Simulation summary

In experiments on unstrained SnFe3 (P63/mmc), the volume is 13.98 Å³/atom (diffraction).
Task: estimate the HSE06 result for hexagonal SnFe$_{3}$ (space group P6$_{3}$/mmc) (under biaxial strain of +0.5% in the (10$\bar{1}$0) plane) (remark: doubtful: the cells may differ in a second way, such as a distortion that only some of them made, so their differences needn't come from the stated change).
Answer: volume per atom 14.8 A^3/atom